Simulation summary

Calculations on an Au dopant on a Sb site (Au_Sb) (next to 6 Se) in rhombohedral Sb2Se2Te (space group R3m) (1 in 14) with r²SCAN+rVV10 yield a ΔE_sub of 1.28 eV.

With optB88-vdW, we obtain for a W dopant on a Cd site (W_Cd) in rock-salt CdO (1 in 16) a DOS within ~0.4 eV of EF of 0.175 states/eV per atom.

Calculations on MgLaSi2 (space group I41/amd) with DFT-r2SCAN yield a lattice parameter a of 4.332 angstrom, a lattice parameter c of 36.94 angstrom, a ρ of 4.204 g cm⁻³, a mean nearest-neighbor separation of 2.651 angstrom and a min. internuclear distance of 2.324 angstrom.

With GAM, we obtain for a neutral Cd vacancy (site 3 of 7) in Cd7S4Se3 (space group R3m) (42-atom cell, from the pure elements) (remark: doubtful: it includes the strain energy of another functional's geometry) a formation energy E_f of 3.41 eV.

Calculations on the (010) surface of WSi2C3 (space group Imm2) (4.8 Å film) with BLYP yield a workfunction of 5.04 eV.

With vdW-DF-C09, we obtain for a Hf dopant on a Zr site (Hf_Zr) (8-fold site) in tetragonal Zr4MnRh3 (space group P4/mmm) (1 in 16) (remark: doubtful: it includes the strain energy of another functional's geometry) a ΔE_sub of -0.16 eV.

Calculations on cubic TiMnIrGe (space group F-43m) with DFT-PBEsol yield a lowest optical phonon frequency at Γ (imaginary shown as negative) of 201.6 cm^-1.

Calculations on tetragonal BaMgPtGe2 (space group I-4m2) with SG4 yield a DOS within ~0.2 eV of EF of 0.426 states/eV per atom.

Calculations on a Sc dopant on a Ta site (Sc_Ta) in M'-type YTaO4 (1 in 4) with r²SCAN+rVV10 yield a total spin moment ms of the cell of 2 Bohr magnetons and a max. atomic spin moment ms of 0.707 Bohr magnetons.

Calculations on cubic Rh3Sn (space group Pm-3m) with WC yield a DOS within ~0.2 eV of EF of 1.094 states/eV per atom and a Fermi-surface average of vF of 3.145 10⁵ m/s.

With DFT-r2SCAN, we obtain for GdScO3 (space group P21/m) a bulk elastic modulus of 87 GPa.

When SrBiO3 (P21/c) is measured, the volume is 15.38 Å³/atom (diffraction). Calculations on rhombohedral SrBiO3 (space group R-3) with DFT-HSE06 yield a volume per atom of 15.6 Å³/atom.

With MACE-MPA-0 (machine-learned potential), we obtain for a Cd dopant on an Ir site (Cd_Ir) (site 1 of 2) in tetragonal FeIr3 (space group P4/mmm) (1 in 24) a ΔE_sub of 1.20 eV.

With DFT-r2SCAN, we obtain for the (110) face of orthorhombic BaPtIn2 (space group Cmcm) (8.4 Å film) a DOS within ~0.2 eV of EF of 0.525 states/eV per atom.

Calculations on hexagonal Ti3Ni (space group P6_3/mmc) with DFT-PBEsol yield a ρ of 5.749 g cm⁻³, a mean nearest-neighbor separation of 2.631 angstrom, a lattice parameter a of 5.424 angstrom, a lattice parameter c of 4.587 angstrom, an average distance from Ti to its 12 nearest neighbors of 2.751 angstrom and an average distance from Ni to its 12 nearest neighbors of 2.727 angstrom.

Calculations on the (001) face of tetragonal NbSn2 (space group I4/mmm) (9.3 Å film) with r²SCAN+D3(BJ)-ATM yield a DOS within ~0.2 eV of EF of 0.575 states/eV per atom.

Calculations on an As dopant on a N site (As_N) (site 5 of 7) in rhombohedral Ti7VCN7 (space group R3m) (14.3% As) with HISS yield a DOS within ~0.4 eV of EF of 0.366 states/eV per atom.

Calculations on a neutral Y monovacancy (V_Y) (site 2 of 2) in monoclinic Y6As5S (space group C2/m) (36-atom cell, from the pure elements) with r²SCAN+rVV10 (remark: doubtful: it includes the strain energy of another functional's geometry) yield a formation energy E_f of 5.07 eV.

Calculations on Nb3S (space group C2) with HISS yield a DOS within ~0.4 eV of EF of 0.372 states/eV per atom.

Calculations on the (100) face of monoclinic BaIrCu (space group C2/m) (15.9 Å film) with r²SCAN+SOC yield a DOS within ~0.2 eV of EF of 0.421 states/eV per atom.

Calculations on the (110) face of monoclinic Y8Zn2In (space group C2/m) (4.8 Å film) with DFT-PBEsol yield a surface energy γ of 1.15 J/m².

With rMS-RPBEl, we obtain for a neutral Al monovacancy (V_Al) (11-fold site) in orthorhombic Ag2Cu3Al8 (space group Cmmm) (26-atom cell) a DOS within ~0.4 eV of EF of 0.272 states/eV per atom.

With DFT-HSE06, we obtain for the (101) face of tetragonal Nb2VSi2 (space group P4/mbm) (12.4 Å film) a workfunction of 3.86 eV.

With WC, we obtain for neutral O at an interstitial site (O_i) in hexagonal SrMg6Au4 (space group P-6m2) (33-atom cell) a DOS within ~0.4 eV of EF of 0.390 states/eV per atom.